First-principles data

tetragonal Ta<sub>2</sub>NbIr [P4/mmm, no. 123] | vdW-DF-cx | density of states within about 0.2 eV of the Fermi energy: 0.681 states/eV per atom | Fermi velocity averaged over the Fermi surface: 4.409 10⁵ m/s
H3S2 [P1] | HSE06+D3 | lattice parameter a: 4.210 Å | cell length b: 5.861 Å | c-axis length: 7.151 Å | density: 1.342 g cm⁻³ | mean NN distance: 1.344 Å | minimum first-shell distance around S: 1.337 Å
rhombohedral MgSnBr<sub>6</sub> [R-3, no. 148] | PBEsol (remark: without LO-TO splitting) | highest-frequency Γ mode without LO–TO splitting: 226 cm⁻¹
rhombohedral ordered Mg<sub>0.5</sub>Hg<sub>0.5</sub>S [R-3m, no. 166], +0.5% isotropic strain within the (0001) plane | PBEsol | average volume per atom: 24 Å^3/atom
cubic calcium ferrate(IV) | r²SCAN | lowest optical-branch frequency at the BZ center (negative for an imaginary mode): 127.8 cm⁻¹
ScAl2Si [I4/mmm] | PBEsol (remark: without LO-TO splitting) | highest-frequency Γ mode without LO–TO splitting: 348 cm⁻¹
triclinic CF<sub>5</sub>NS<sub>2</sub> [P-1, no. 2], P = 2 GPa | MACE-MPA-0+D3(BJ) (machine-learned potential) | average volume per atom: 13 Å^3/atom [experimental value: CF5NS2 (P-1) at ambient pressure: volume 15.72 Å³/atom (diffraction)]
tetragonal Zr<sub>2</sub>NbC<sub>2</sub>N [I4/mmm, no. 139] | PBEsol | density of states within about 0.2 eV of the Fermi energy: 0.314 states/eV per atom | G<sub>VRH</sub>: 185.2 GPa | isotropic Young's modulus in the Voigt–Reuss–Hill (VRH) scheme: 450.9 GPa | elastic tensor component C<sub>11</sub>: 474.5 GPa | elastic tensor component C<sub>12</sub>: 194.2 GPa | elastic tensor component C<sub>13</sub>: 111.0 GPa
La2Ni3Ge [P-6m2], +1% biaxial strain in the (0001) plane | HISS+SOC | average volume per atom: 20 Å^3/atom
IrAsTe [Pmn21], -1% biaxial strain in the (100) plane | r²SCAN | lattice parameter a: 3.966 Å | cell length b: 5.016 Å | c-axis length: 6.148 Å | density: 10.72 g cm⁻³ | mean NN distance: 2.511 Å | minimum first-shell distance around As: 2.465 Å [experimental value: unstrained IrAsTe (pyrite type, Pa-3): density 11.19 g/cm³ (298 K, X-ray density)]
rhombohedral Zn<sub>6</sub>S<sub>5</sub>Se [R3m, no. 160] | HSE06 | calculated lowest direct band-gap energy E<sub>dir</sub>: 2.766 eV
cubic dicalcium stannide | PET-OMat-S (machine-learned potential) | lowest optical-branch frequency at the BZ center (negative for an imaginary mode): 139.2 cm⁻¹ | orientation-averaged phonon thermal conductivity at 300 K: 4.574 W/(m·K) | average κ<sub>L</sub> at 300 K (isotopically pure): 4.683 W/(m·K)
trigonal Sb<sub>2</sub>GaN<sub>2</sub>As [P3m1, no. 156] | r²SCAN | density: 6.093 g cm⁻³ | mean NN distance: 2.176 Å | lattice parameter a: 4.033 Å | c-axis length: 8.054 Å | average Sb-site bond length (first coordination sphere): 2.312 Å
tetragonal LaRu<sub>2</sub>SiAs [I4mm, no. 107], P = 6 GPa | LDA | density of states within about 0.2 eV of the Fermi energy: 0.435 states/eV per atom
La2CuAl3 [Cm] | r²SCAN | average volume per atom: 23 Å^3/atom
cubic CuZn<sub>3</sub>Te<sub>4</sub> [P-43m, no. 215], under biaxial strain of +2% in the (110) plane, other dimensions fixed | r²SCAN | density of states within about 0.2 eV of the Fermi energy: 0.540 states/eV per atom | E(ε) − E(0): 7.725 meV per atom | average of the two in-plane principal stresses (tension taken as positive): 2.120 GPa
rhombohedral ordered InSe<sub>0.75</sub>S<sub>0.25</sub> [R3m, no. 160] | HSE06+D3(BJ) | calculated band gap: 1.2 eV
triclinic PtTe<sub>5</sub> [P-1, no. 2] | r²SCAN | calculated band gap: 0.0 eV
monoclinic Mg<sub>2</sub>Zn<sub>2</sub>SeTe<sub>3</sub> [Cm, no. 8] | PBEsol | v<sub>t</sub> (polycrystal): 1.923 km s⁻¹ | θ<sub>D</sub> from elastic constants: 209.3 K
VFeCoGa [F-43m], +0.8% biaxial strain in the (001) plane | r²SCAN (remark: doubtful; without LO-TO splitting) | highest-frequency Γ mode without LO–TO splitting: 257 cm⁻¹
trigonal LiScTe<sub>2</sub> [P-3m1, no. 164] | r²SCAN | electron effective mass m*: 0.58 m_0
tetragonal Rb<sub>2</sub>CdF<sub>4</sub> [I4/mmm, no. 139] | r²SCAN | directionally averaged hole effective mass (harmonic mean): 1.016 m_0
YGeS [P4/nmm] | r²SCAN | elastic tensor component C<sub>33</sub>: 155.8 GPa | elastic tensor component C<sub>44</sub>: 38.59 GPa | Poisson's ratio from the Hill-averaged bulk and shear moduli: 0.233 | v<sub>L</sub> (polycrystal): 5.619 km s⁻¹ | v<sub>t</sub> (polycrystal): 3.315 km s⁻¹ | θ<sub>D</sub> from elastic constants: 396.8 K
Cu [Fm-3m], +3.6% shear strain between [001] and [110] | HSE06 | density of states within about 0.2 eV of the Fermi energy: 0.229 states/eV per atom | Fermi velocity averaged over the Fermi surface: 14.39 10⁵ m/s | E(ε) − E(0): 1.389 meV per atom | shear stress component: 1.755 GPa